VTaBi₂O₈ (space group P2/c, #13); DFT (r2SCAN); volume per atom: 15.1 Å3/atom
Sn5Ge6C (space group P3m1); PET-OMAD-S (machine-learned potential); elastic modulus C44: 19.48 GPa; Poisson's ratio νH in the Hill approximation: 0.343; calculated Vickers hardness (empirical relation): 2.824 GPa; longitudinal sound speed in the polycrystalline material: 3.728 km/s; transverse wave speed cT in a polycrystalline solid: 1.824 km/s; θD^el: 206.9 K
LaFeSn2 (space group Cmcm); DFT-PBEsol; magnetization M: 0.37 μ_B/atom
Cr2Ru5Rh5 (space group P4mm), P4mm order with 62% unlike pairs; MS2; density of states within about 0.4 eV of the Fermi energy: 1.051 states/eV per atom
Zn₇HgS₆Se₂ (space group P3m1, #156); Stillinger-Weber (force field); volume per atom: 21.2 Å3/atom
SrBa₂Sb₂ (space group P3̄m1, #164); DFT (LDA); wavenumber of the lowest-lying optical phonon at the Brillouin zone centre (negative if imaginary): 59.97 cm^-1
HgSn₂PbS₄ (space group Cmmm, #65); DFT-PBEsol; density of states within about 0.2 eV of the Fermi energy: 0.157 states/eV per atom
Zn₃STe₂ (space group C222, #21), -2.25% biaxial strain in the (001) plane; MACE-MPA-0 (machine-learned potential); energy difference ΔE with respect to the unstrained lattice: 5.512 meV/atom; half-trace of the in-plane stress tensor (compression negative): -1.702 GPa
W4Te7S (space group Pm), +0.75% biaxial strain in the (001) plane; rVV10; volume per atom: 26.3 Å3/atom
InAlPSb (space group P21/m), +2% biaxial strain in the (001) plane, other dimensions held; HSE12s; calculated electronic band gap: 0.00 eV
NiSi2P3 (space group Cm), Imm2 order; DFT-PBEsol; density of states within about 0.4 eV of the Fermi energy: 0.258 states/eV per atom
Ga₂Rh (space group Fm3̄m, #225); DFT (LDA); elastic modulus C44: 27.86 GPa; Poisson's ratio νH in the Hill approximation: 0.421; longitudinal sound speed in the polycrystalline material: 4.522 km/s; transverse wave speed cT in a polycrystalline solid: 1.666 km/s; θD^el: 222.1 K
Ti₂Sr₂As₂OF₂ (space group I4/mmm, #139); r²SCAN+rVV10; density of states within about 0.2 eV of the Fermi energy: 0.374 states/eV per atom
Rb2MgMnF6 (space group P4/mmm), +1.5% biaxial strain in the (001) plane, other dimensions held; PBEsol+DMFT (remark: not the ground state); maximum dynamically screened moment of a d shell in the paramagnetic state: 4.922 Bohr magnetons; maximum short-time (τ = 0) d-shell moment: 4.929 Bohr magnetons
Al₂MgO₄ (space group R3m, #160), -2.4% uniaxial strain along [11-20]; HSEsol; average electron effective mass: 0.43 m0
ZnCd₂PbSe₄ (space group P1, #1), Cm order with 54% unlike pairs; DFT (LDA) (remark: doubtful: it includes the strain energy of another functional's geometry); ΔE relative to the Cm ordered structure (46% unlike pairs): -18.23 meV/atom
In₃Pt₇ (space group C2/m, #12), -1.6% uniaxial strain along [010]; SevenNet-0 (machine-learned potential); volume per atom: 17.0 Å3/atom
GaNi₃Co₄ (space group I4/mmm, #139), +0.5% biaxial strain in the (001) plane; DFT (r2SCAN); density of states within about 0.2 eV of the Fermi energy: 0.827 states/eV per atom; spin polarisation near the Fermi level: -64.96 %; largest single-site spin moment (m_max): 1.828 Bohr magnetons
C₇H₉NO₂S (space group P1, #1), +1.5% biaxial strain in the (100) plane; rVV10 (remark: doubtful: the cell isn't fully relaxed); harmonic mean of the directional hole effective masses: 3.327 m0; energy difference ΔE with respect to the unstrained lattice: 0.254 meV/atom; half-trace of the in-plane stress tensor (compression negative): 0.384 GPa
HfO3 (space group Cmcm); TPSS; average electron effective mass: 0.98 m0
SnPb₃SeSTe₂ (space group Pm, #6), Pm order with 20% unlike pairs; Hartree-Fock (remark: doubtful: the k-points may have missed a band edge, or a crossing of bands); calculated electronic band gap: 5.11 eV
NbBaP₂O₈ (space group P3̄m1, #164), +1.12% shear strain between [0001] and [1-100]; TM (remark: doubtful: a missing or small moment may come from starting with too little spin, or none); density of states within about 0.4 eV of the Fermi energy: 0.379 states/eV per atom
alpha-TeO₂ (space group P4₁2₁2, #92), -2% uniaxial strain along [001]; DFT (r2SCAN); volume per atom: 14.8 Å3/atom; vs experiment: unstrained TeO2 (P41212): volume = 14.70 Å³/atom (diffraction)
Ca₂Cs₂PAs (space group P4mm, #99); DFT (LDA); formation energy per atom: -1.02 eV atom⁻¹
LaSF (space group P4/nmm); DFT-PBEsol (remark: doubtful); static dielectric constant κ: 17.3
rhombohedral TiBaO₃ (space group R3m, #160); MS-B86bl; volume per atom: 13.2 Å3/atom; vs experiment: volume = 12.85 Å³/atom (diffraction)
NiPdCo₅Fe₇ (space group P4mm, #99); EAM (force field) (remark: doubtful: it relaxed to a cell whose proportions differ from the given one's by over 8%); volume per atom: 11.6 Å3/atom
AlGaCu₂S₂Se₂ (space group C2, #5); MACE-MPA-0+D3(BJ) (machine-learned potential); volume per atom: 19.9 Å3/atom
triclinic Mo₂Ag₂O₇; r²SCAN+rVV10; volume per atom: 13.1 Å3/atom; vs experiment: volume = 13.36 Å³/atom (diffraction)
VIrSe4 (space group C2/m); hybrid DFT (HSE06); magnetization M: 0.15 μ_B/atom
W₃VS₄Te₄ (space group Pm, #6); rev-vdW-DF2; volume per atom: 21.7 Å3/atom
SrBa₂Br₆ (space group P6̄2m, #189); hybrid DFT (HSE06); bulk modulus K: 30 GPa